{"compound": "rhombohedral Ga2InScO6", "space_group": "R3", "method": "GGA-PBEsol", "GH [GPa]": 75.30, "E_Hill [GPa]": 198.4, "C11 [GPa]": 325.1, "C12 [GPa]": 165.6, "C13 [GPa]": 110.7}
{"compound": "orthorhombic InGaAsBi", "space_group": "Pmm2", "method": "PET-OMAD-S (machine-learned potential)", "GH [GPa]": 18.29, "E_Hill [GPa]": 48.38, "polycrystalline Poisson's ratio ν (Hill average)": 0.322, "polycrystalline longitudinal sound velocity [km s⁻¹]": 3.269, "isotropic aggregate VS [km s⁻¹]": 1.674, "Debye characteristic temperature from elastic data [K]": 180.1}
{"compound": "orthorhombic NbCrO4", "space_group": "Cmmm", "observed": "NbCrO4 (alloy, P42/mnm): shear modulus 100 GPa, Young's modulus 253 GPa", "method": "MACE-MPA-0 (machine-learned potential)", "GH [GPa]": 90.37, "E_Hill [GPa]": 237.2, "polycrystalline Poisson's ratio ν (Hill average)": 0.312, "polycrystalline longitudinal sound velocity [km s⁻¹]": 8.057, "isotropic aggregate VS [km s⁻¹]": 4.211, "Debye characteristic temperature from elastic data [K]": 624.2}
{"compound": "cubic AlMoWNi", "space_group": "F-43m", "method": "EAM (force field)", "GH [GPa]": 42.97, "E_Hill [GPa]": 117.3, "C11 [GPa]": 175.0, "C12 [GPa]": 128.8, "C44 [GPa]": 65.02, "polycrystalline Poisson's ratio ν (Hill average)": 0.364}
{"compound": "trigonal Ge3S2Se", "space_group": "P-3m1", "method": "MACE-MPA-0 (machine-learned potential)", "GH [GPa]": 32.31, "E_Hill [GPa]": 83.44, "C11 [GPa]": 107.7, "C12 [GPa]": 38.35, "C13 [GPa]": 53.88, "C33 [GPa]": 91.63}
{"compound": "rhombohedral ordered SnTe0.75Se0.25", "space_group": "R3m", "system": "on the lattice of Ge4Te3Se", "method": "GGA-PBEsol", "GH [GPa]": 30.56, "E_Hill [GPa]": 82.75, "C11 [GPa]": 139.1, "C12 [GPa]": 47.77, "C13 [GPa]": 93.80, "C33 [GPa]": 110.2}
{"compound": "MgHg2ZnTe4", "space_group": "Pmm2", "method": "SevenNet-0 (machine-learned potential)", "GH [GPa]": 11.30, "E_Hill [GPa]": 30.75}
{"compound": "cubic NbAlPbLaO6", "space_group": "F-43m", "method": "MACE-MPA-0 (machine-learned potential)", "GH [GPa]": 58.78, "E_Hill [GPa]": 159.9, "C11 [GPa]": 291.3, "C12 [GPa]": 140.4, "C44 [GPa]": 49.69, "polycrystalline Poisson's ratio ν (Hill average)": 0.360}
{"compound": "orthorhombic Cu3Ir", "space_group": "Cmmm", "method": "MACE-MPA-0 (machine-learned potential)", "GH [GPa]": 60.08, "E_Hill [GPa]": 162.1, "polycrystalline Poisson's ratio ν (Hill average)": 0.349, "polycrystalline longitudinal sound velocity [km s⁻¹]": 4.554, "isotropic aggregate VS [km s⁻¹]": 2.193, "Debye characteristic temperature from elastic data [K]": 314.4}
{"compound": "rhombohedral AuGaIn2Sb4", "space_group": "R3m", "method": "PET-OMat-S (machine-learned potential)", "GH [GPa]": 11.59, "E_Hill [GPa]": 31.80, "C11 [GPa]": 61.10, "C12 [GPa]": 31.05, "C13 [GPa]": 31.09, "C33 [GPa]": 63.50}
{"compound": "TaSi4C5", "space_group": "P3m1", "method": "PET-OMat-S (machine-learned potential)", "GH [GPa]": 126.1, "E_Hill [GPa]": 313.0, "C11 [GPa]": 418.7, "C12 [GPa]": 97.76, "C13 [GPa]": 78.24, "C33 [GPa]": 466.7}
{"compound": "trigonal SnMgPb4Te6", "space_group": "P-3m1", "system": "on the lattice of Pb4CdSnTe6", "method": "MACE-MPA-0 (machine-learned potential)", "GH [GPa]": 20.13, "E_Hill [GPa]": 51.32, "C11 [GPa]": 60.98, "C12 [GPa]": 22.95, "C13 [GPa]": 28.69, "C33 [GPa]": 59.80}
{"compound": "zincblende InSb", "observed": "shear modulus 24.2 GPa (zincblende, isotropic polycrystal average), Young's modulus 61.9 GPa (zincblende, isotropic polycrystal average), C11 67.2 GPa (zincblende, 298 K), C12 35.31 GPa, C44 31.32 GPa, Poisson's ratio 0.298 (isotropic average of measured elastic constants)", "method": "PW91", "GH [GPa]": 19.99, "E_Hill [GPa]": 50.93, "C11 [GPa]": 55.58, "C12 [GPa]": 28.57, "C44 [GPa]": 25.99, "polycrystalline Poisson's ratio ν (Hill average)": 0.274}
{"compound": "orthorhombic PdPtSi2", "space_group": "Pmc2_1", "method": "PET-OMat-S (machine-learned potential)", "GH [GPa]": 61.05, "E_Hill [GPa]": 162.3, "polycrystalline Poisson's ratio ν (Hill average)": 0.330, "polycrystalline longitudinal sound velocity [km s⁻¹]": 4.958, "isotropic aggregate VS [km s⁻¹]": 2.500, "Debye characteristic temperature from elastic data [K]": 336.9}
{"compound": "WCu", "space_group": "Pm-3m", "method": "EAM (force field)", "remark": "doubtful: the cell is unstable against strain in DFT", "GH [GPa]": 102.9, "E_Hill [GPa]": 272.3, "C11 [GPa]": 348.1, "C12 [GPa]": 211.5, "C44 [GPa]": 135.5, "polycrystalline Poisson's ratio ν (Hill average)": 0.323}
{"compound": "Ag2TaNbO6", "space_group": "R-3", "method": "SevenNet-0 (machine-learned potential)", "GH [GPa]": 53.52, "E_Hill [GPa]": 144.9, "C11 [GPa]": 248.4, "C12 [GPa]": 114.3, "C13 [GPa]": 132.3, "C33 [GPa]": 232.0}
{"compound": "tetragonal SnS2", "space_group": "I-42d", "method": "r2SCAN+rVV10", "GH [GPa]": 11.26, "E_Hill [GPa]": 28.33, "E − E(Fd-3m) [meV per atom]": 110.3, "polycrystalline Poisson's ratio ν (Hill average)": 0.258, "polycrystalline longitudinal sound velocity [km s⁻¹]": 3.035}
{"compound": "rhombohedral Ga2Al3P4As", "space_group": "R3m", "method": "GFN1-xTB (tight binding)", "GH [GPa]": 36.72, "E_Hill [GPa]": 93.17, "C11 [GPa]": 124.1, "C12 [GPa]": 43.06, "C13 [GPa]": 34.77, "C33 [GPa]": 130.6}
{"compound": "monoclinic Ni3RuGeSi3", "space_group": "Pm", "method": "PET-OMat-S (machine-learned potential)", "GH [GPa]": 80.61, "E_Hill [GPa]": 208.8, "polycrystalline Poisson's ratio ν (Hill average)": 0.295, "polycrystalline longitudinal sound velocity [km s⁻¹]": 6.305, "isotropic aggregate VS [km s⁻¹]": 3.400, "Debye characteristic temperature from elastic data [K]": 481.6}
{"compound": "tetragonal GaTi3", "space_group": "I4/mmm", "method": "PET-OMat-S (machine-learned potential)", "GH [GPa]": 53.81, "E_Hill [GPa]": 139.2, "E − E(P63/mmc) [meV per atom]": 6.96, "polycrystalline Poisson's ratio ν (Hill average)": 0.294, "polycrystalline longitudinal sound velocity [km s⁻¹]": 5.847, "isotropic aggregate VS [km s⁻¹]": 3.159}
{"compound": "CdZnGa4O8", "space_group": "F-43m", "method": "GGA-PBEsol", "GH [GPa]": 64.48, "E_Hill [GPa]": 172.6, "C11 [GPa]": 229.8, "C12 [GPa]": 152.2, "C44 [GPa]": 90.64}
{"compound": "zincblende InP", "observed": "shear modulus 34 GPa, Young's modulus 86 GPa, C11 101.1 GPa, C12 56.1 GPa (zincblende, 300 K), C44 46 GPa", "method": "rSCAN", "GH [GPa]": 35.05, "E_Hill [GPa]": 89.85, "C11 [GPa]": 98.89, "C12 [GPa]": 53.48, "C44 [GPa]": 46.90}
{"compound": "monoclinic MoHfTi2C4", "space_group": "C2/m", "method": "PET-OMAD-S (machine-learned potential)", "GH [GPa]": 156.5, "E_Hill [GPa]": 388.2, "polycrystalline Poisson's ratio ν (Hill average)": 0.240, "polycrystalline longitudinal sound velocity [km s⁻¹]": 7.439, "isotropic aggregate VS [km s⁻¹]": 4.350, "Debye characteristic temperature from elastic data [K]": 655.9}
{"compound": "trigonal MoTiN2", "space_group": "P3m1", "method": "PET-OMat-S (machine-learned potential)", "GH [GPa]": 18.56, "E_Hill [GPa]": 54.10, "C11 [GPa]": 245.6, "C12 [GPa]": 160.9, "C13 [GPa]": 199.7, "C33 [GPa]": 416.0}